With PBE+D3(BJ), we obtain for the (0001) face of corundum-type Ga2O3 (4.5 Å thick) a calculated lowest direct bandgap of 2.123 eV. In the lab, bulk Ga2O3 (corundum, R-3c) shows a smallest direct gap of 5.32 eV.
Calculations on the (010) face of orthorhombic Cd2SnO4 (9.9 Å thick) with PBE yield an IP of 5.9 eV.
Calculations on In2GaAlAs4 [Pmm2] with HSE06@PBE yield a calculated largest eigenvalue gap in the neighborhood of the Fermi level of 0.924 eV and a calculated energy gap between occupied and unoccupied states of 0.924 eV.
With LDA, we obtain for AlN [Fm-3m] a VRH shear modulus G of 251.7 GPa, a Young's modulus (Voigt–Reuss–Hill average) of 575.4 GPa, a second-order elastic constant C11 of 489.2 GPa, a second-order elastic constant C12 of 158.6 GPa, a second-order elastic constant C44 of 333.6 GPa and a VRH Poisson's ratio of 0.143. Measurements on AlN (P63mc) find a shear modulus of 130 GPa and a Poisson's ratio of 0.25 (ceramic, hot-pressed). Measurements on AlN (hexagonal, P63mc) find a Young's modulus of 350 GPa (ceramic).
Calculations on the (0001) face of 4H-Ag [P63/mmc] (12.1 Å thick) with PBEsol (remark: doubtful: it includes the strain energy of another functional's geometry) yield a surface energy σ of 1.0 J m⁻². In experiments on Ag (Fm-3m), the mean surface energy is 1.1 J/m² (at the melting point).
With LDA, we obtain for a 2D slab of Ga6TeS2Se3 (remark: doubtful) an IP of 6.0 eV.
With PBE, we obtain for the (100) face of CdHfAs2O8 [I-4m2] (6.9 Å thick) a calculated E_gap of 2.8 eV.
With PBEsol, we obtain for P substituting for N (site 3 of 6) in InGaN2 [P3m1] (1 in 18) a calculated largest eigenvalue gap in the neighborhood of the Fermi level of 0.206 eV and a calculated energy gap between occupied and unoccupied states of 0.206 eV. Experimentally, In0.5Ga0.5N (alloy, wurtzite, P63mc) has a band gap of 1.75 eV (film, 295 K, optical absorption).
With LDA, we obtain for the (100) face of LiAgF2 [Pmn21] (9.4 Å thick) an IP of 6.3 eV.
With PBEsol, we obtain for a neutral Nb-on-Ti antisite in HfTiNbN3 [I4mm] (30-atom cell) a mean radial shift ⟨Δr⟩ of the defect's first neighbours (negative if inward) of 0.046 Å and a max. displacement of host atoms of 0.077 Å.
With HSE06, we obtain for the (010) face of YScInN3 [Imm2] (4.7 Å thick) a calculated lowest direct bandgap of 2.532 eV.
With LDA, we obtain for the (101) face of ZrGeSb [P4/nmm] (3.5 Å thick) a surface energy σ of 1.4 J m⁻².
With PBE, we obtain for a titanium substitutional on tungsten (TiW) in W2B [I4/mcm] (-2% (001) epitaxial strain, dopant fraction 1/16) an a-axis lattice constant of 5.470 Å, a c of 4.874 Å, a mean dopant-site bond length (CN = 15) of 2.751 Å and a ΔV_atom/V_atom of -0.294 %.
Calculations on Cr3MoFeCoB4 [Pm] with PBE yield an average distance between Mo and its 6 nearest neighbours of 2.287 Å and an average distance between Cr and its 6 nearest neighbours of 2.214 Å.
With PET-OMat-S (machine-learned potential), we obtain for the (100) face of TiNbO4 [I-4m2] (3.9 Å thick) a surface energy σ of 0.5 J m⁻².
With optB88-vdW, we obtain for neutral interstitial neon (Ne_i) in YSc2InN4 [Pmm2] (32-atom supercell, +2% in-plane biaxial strain, (001)-oriented in the ordered crystal's frame, pure-element reservoirs) (remark: doubtful: it includes the strain energy of another functional's geometry) a formation energy of 5.5 eV.